Calculated properties

Crystal, Symmetry, System, Functional, Remark, Result, observed
YSc₃In₂N₆, Pmm2, -, PET-MAD-S 1.6+D3(BJ) (machine-learned potential), -, GH 121.9 GPa; Young's modulus (Voigt–Reuss–Hill average) 301.3 GPa, -
PbHgSe₂, R3m, -, PBE+D3(BJ), -, V/N 32.0 Å³ per atom, -
TlGaSSe, -, sheet, DFT (PBEsol), doubtful, CBM depth below vacuum 5.26 eV, -
Bi₂Se₂Te, -, "2D sheet, ε_biax = +0.8% in plane", HSE06@PBE, -, CBM depth below vacuum 4.55 eV, -
bct Sn, I4/mmm, started as Immm, DFT (r2SCAN), -, electronic DOS in a window of about ±0.2 eV centered on the Fermi energy 0.504 states/eV per atom; average Fermi velocity 16.01 10⁵ m/s; GH 11.57 GPa; Young's modulus (Voigt–Reuss–Hill average) 32.25 GPa; ΔE with respect to the β-tin structure 101.4 meV atom⁻¹; VRH Poisson's ratio 0.394, "Sn (beta (white tin), I41/amd): Poisson's ratio 0.33; Sn (β (tetragonal), I41/amd): shear modulus 20.6 GPa; Sn (β, I41/amd): Young's modulus 49.9 GPa (293 K)"
WSi, P6̄m2, -, DFT (LDA), -, "electronic DOS in a window of about ±0.2 eV centered on the Fermi energy 0.332 states/eV per atom; average Fermi velocity 4.883 10⁵ m/s; Drude ħω_p (rms average over x, y and z) 3.832 eV; intraband plasma frequency ωp (E ∥ ab) 3.504 eV; intraband plasma frequency ωp (E ∥ c) 4.415 eV; bulk resistivity × MFP, directional mean 17.66 10⁻¹⁶ Ω m²", -
β-SnF₂, P2₁2₁2₁, uniaxial strain ε = -2% along [100], rev-vdW-DF2, -, lattice constant a 4.578 Å; b 5.441 Å; lattice constant c 8.234 Å; density ρ 5.074 g cm⁻³; avg. NN distance rNN 2.148 Å; minimum first-shell distance around Sn 2.142 Å, "SnF2 (P212121): a = 4.989, b = 5.139, c = 8.478 Å (powder, diffraction, on the paper's own axes); unstrained SnF2 (monoclinic, C2/c): density 4.85 g/cm³"
zinc-blende CdTe, F-43m, -, PET-OMAD-S+D3(BJ) (machine-learned potential), without LO-TO splitting, highest phonon wavenumber at q = 0 (without LO–TO splitting) 154 cm^-1, highest zone-centre phonon 141 cm⁻¹ (Raman scattering)
SnSi₂C₃, P3m1, -, rVV10, -, electronic DOS in a window of about ±0.2 eV centered on the Fermi energy 0.153 states/eV per atom, -
EuCo2Si2, I4/mmm, -3% biaxial strain in the (001) plane, DFT (PBE), -, lattice constant a 3.797 Å; lattice constant c 10.36 Å; density ρ 7.248 g cm⁻³; avg. NN distance rNN 2.404 Å; minimum first-shell distance around Si 2.249 Å; distance from silicon to the furthest atom in its first coordination sphere 2.249 Å, "unstrained EuCo2Si2 (I4/mmm): a = 3.913, c = 9.825 Å (30 K, synchrotron powder diffraction)"
BaNbAsO6, P312, -, MACE-MPA-0 (machine-learned potential), without LO-TO splitting, highest phonon wavenumber at q = 0 (without LO–TO splitting) 708 cm^-1, -
Sc₅InN₆, P2/m, -, SevenNet-l3i5+D3(BJ) (machine-learned potential), -, bulk modulus B 203 GPa, -